Formula & Space group & System & lab value & Theory & Remark & Average volume per atom [A^3/atom] \\
\hline
PdCuSn$_{2}$ & Pnnm & - & - & MACE-MPA-0 (machine-learned potential) & - & 20.1 \\
AlGaO$_{3}$ & R3c & - & - & PET-OMAD-S (machine-learned potential) & - & 9.1 \\
In$_{4}$AlP$_{5}$ & R3m & -2.4% biaxial strain in the (10-10) plane & - & PET-OMat-S (machine-learned potential) & - & 24.5 \\
HMnSe$_{2}$ & Cmcm & - & - & LDA & - & 17.1 \\
Mg$_{6}$ZnO$_{7}$ & R$\bar{3}$m & +2.4% biaxial strain in the (0001) plane & - & PET-MAD-S 1.6+D3(BJ) (machine-learned potential) & - & 9.6 \\
KLiCrCl$_{6}$ & F$\bar{4}$3m & - & - & SevenNet-l3i5 (machine-learned potential) & - & 25.9 \\
Ir$_{2}$GeSi$_{2}$ & I4/mmm & +0.75% biaxial strain in the (001) plane & - & PET-OMat-S (machine-learned potential) & - & 16.4 \\
Cs$_{2}$IBr & Fm$\bar{3}$m & - & - & PBE & - & 47.7 \\
wurtzite ZnSe & - & started as wurtzite & volume = 22.39 Å³/atom (diffraction) & vdW-DF2 & - & 25.1 \\
TaIrO4 & P21/c & at 10 GPa & - & r2SCAN+D3(BJ)-ATM & - & 9.9 \\
Pb$_{3}$GeO$_{4}$ & Cm & - & - & LDA & - & 16.7 \\
CdIn2O4 & Imma & - & CdIn2O4 (Fd-3m): volume = 13.75 Å³/atom (diffraction) & PBEsol & - & 13.8 \\
TiV$_{3}$O$_{8}$ & Imm2 & - & - & PET-OMat-S (machine-learned potential) & - & 10.4 \\
GeC2O6 & C2 & - & - & MACE-MPA-0+D3(BJ) (machine-learned potential) & - & 9.4 \\
ZrWO$_{5}$ & I4mm & - & - & PET-OMAD-S (machine-learned potential) & - & 19.5 \\
TaNbC & P-3m1 & - & - & r2SCAN & - & 14.0 \\
Nb$_{3}$AsP$_{2}$ & Cm & Cm order with 50% unlike pairs & - & PBEsol & - & 16.1 \\
HfTaN$_{2}$ & P$\bar{6}$m2 & at 4 GPa & - & SevenNet-0 (machine-learned potential) & - & 11.0 \\
GePb3C3Sn & Pmm2 & -1.5% uniaxial strain along [100] & - & MACE-MPA-0 (machine-learned potential) & - & 20.6 \\
FeCoPtNi & Pmmm & -1% uniaxial strain along [010] & - & LDA & - & 11.5 \\
Li3As & Pm-3m & - & Li3As (P63/mmc): volume = 16.27 Å³/atom (diffraction) & PBEsol & - & 15.2 \\
Ru$_{2}$PtNi & P4/mmm & -1.2% uniaxial strain along [100] & - & PBE & - & 13.6 \\
SnGe$_{2}$SiO$_{8}$ & Pm & -1.5% uniaxial strain along [010] & - & PBEsol & - & 9.6 \\
BaPbTiSnO$_{6}$ & Ama2 & - & - & SevenNet-l3i5 (machine-learned potential) & - & 15.7 \\
Co3Ir2Si10 & R-3m & - & - & PBEsol & - & 13.5 \\
Ga$_{2}$PN & R3m & - & - & PBEsol & - & 15.8 \\
Mn3NiP & P4/mmm & - & - & PBEsol & not the ground state & 14.3 \\
C40 VSi$_{2}$ & - & - & volume = 12.82 Å³/atom (diffraction) & PBEsol & - & 12.5 \\
Cu$_{2}$GaAlTe$_{4}$ & I$\bar{4}$ & +2.4% uniaxial strain along [100] & - & PBE & - & 28.4 \\
Li8S3O & Pm-3m & +0.75% biaxial strain in the (001) plane & - & PBE & - & 13.7 \\
WReS4 & P-6m2 & at 6 GPa & - & LDA & - & 15.4 \\
TaSiC$_{2}$ & P6$_{3}$mc & at 12 GPa & - & PBE & - & 11.8 \\